Compound  Space group  System  measured  Functional  Remark  Result
Rh3Ir  Pm-3m  +3% uniaxial strain along [001], other dimensions held  -  r2SCAN  -  mean distance to the nearest neighbour 2.694 Å; shortest distance from Ir to its first shell of neighbours 2.694 Å; longest distance from Ir to its first shell of neighbours 2.735 Å
half-Heusler HfPtGe  F-43m  -  -  PET-OMat-S (machine-learned potential)  -  lowest optical phonon at the zone centre (negative if imaginary) 161.1 cm⁻¹; mean lattice thermal conductivity at 300 K 13.91 W/(m K); mean lattice thermal conductivity at 300 K with a single isotope of each element 14.23 W/(m K)
Y4SiSeS2  P2/m  -  -  HSE06  -  calculated band gap 0.00 eV
Cd5S2Se3  R-3m  -  -  HSE06  -  volume 21.9 Å³ per atom
Ti2S  P63/mmc  on the lattice of Hf2S  -  r2SCAN  -  lowest optical phonon at the zone centre (negative if imaginary) 93.75 cm⁻¹
BiPO4  I41/a  on the lattice of BiVO4  unstrained BiPO4 (phase not stated): optical gap 4.2 eV (Tauc-type extrapolation, hydrothermal powder, UV-Vis diffuse reflectance)  HSE06  -  calculated band gap 4.52 eV
ScInTeS5  P1  -  -  PET-MAD-S 1.6 (machine-learned potential)  -  volume 28.2 Å³ per atom
Sc2PBi  P63/mmc  at 2 GPa  -  r2SCAN  -  density of states within about 0.2 eV of the Fermi level 0.448 states/eV per atom
Sc2PtPd  P4/mmm  -  -  optB88-vdW  -  energy of formation -1.16 eV per atom
rock-salt aluminum nitride  -  -3.6% biaxial strain in the (001) plane, other dimensions held  unstrained AlN (P63mc): electronic permittivity 4.6, refractive index 2.15 (at 413.3 nm)  r2SCAN  -  lowest optical phonon at the zone centre (negative if imaginary) 441.1 cm⁻¹; mean electronic relative permittivity 4.578; long-wavelength refractive index (mean over directions) 2.140; birefringence (extraordinary less ordinary index) 0.037
Ba6SrCa2Zn3  Cmm2  +1.5% biaxial strain in the (001) plane  -  PBEsol  -  volume 41.1 Å³ per atom
NbWSiC3  P3m1  -0.8% biaxial strain in the (10-10) plane  -  r2SCAN  -  lowest optical phonon at the zone centre (negative if imaginary) 88.86 cm⁻¹
Sc2Y  I4/mmm  -  -  PET-OMAD-S (machine-learned potential)  -  elastic constant C44 30.31 GPa; Poisson's ratio (Hill average) 0.277; longitudinal speed of sound in a polycrystal 4.446 km/s; transverse speed of sound in a polycrystal 2.469 km/s; elastic Debye temperature 276.9 K
Ag3SbS2Te2  C2  -  -  r2SCAN  -  lowest optical phonon at the zone centre (negative if imaginary) 23.69 cm⁻¹
Ag5Sn2  P4/mmm  -  -  HSE06  doubtful: it includes the strain energy of another functional's geometry  energy of formation 0.07 eV per atom
cubic barium tin oxide  -  -  band gap 2.95 eV (cubic perovskite, single crystal, optical transmission)  QSGW  -  calculated band gap 3.79 eV
c-boron nitride  -  +1.5% shear strain between [110] and [001]  unstrained BN (zinc blende (cubic), F-43m): highest zone-centre phonon 1056 cm⁻¹ (Raman scattering)  r2SCAN  without LO-TO splitting  top optical phonon 1066 cm⁻¹
BaMg2AgAl  I4mm  -  -  PBEsol  -  resistivity times mean free path, ρλ (in the basal plane) 17.01 10⁻¹⁶ Ω m²; resistivity times mean free path, ρλ (along c) 16.64 10⁻¹⁶ Ω m²; Poisson's ratio (Hill average) 0.387; longitudinal speed of sound in a polycrystal 3.599 km/s; transverse speed of sound in a polycrystal 1.547 km/s; elastic Debye temperature 175.2 K
Ca2Co3Au  R-3m  -  -  r²SCAN+SOC  -  net moment 0.66 μB per atom
Hg2Zn  P-3m1  -  -  HSE06  -  volume 21.6 Å³ per atom
ZrTiVSi6  Cm  -  -  PET-OMAD-S (machine-learned potential)  doubtful: it relaxed to a cell whose proportions differ from the given one's by over 8%  volume 14.3 Å³ per atom
Cs2Na2SeTe  P4mm  -  -  PET-OMAD-S (machine-learned potential)  -  volume 35.8 Å³ per atom
RbK2ReO4  I-4  -1.6% biaxial strain in the (001) plane  -  SevenNet-0 (machine-learned potential)  without LO-TO splitting  top optical phonon 764 cm⁻¹
Sr2Rh  Fm-3m  -  -  optPBE-vdW  without LO-TO splitting  top optical phonon 126 cm⁻¹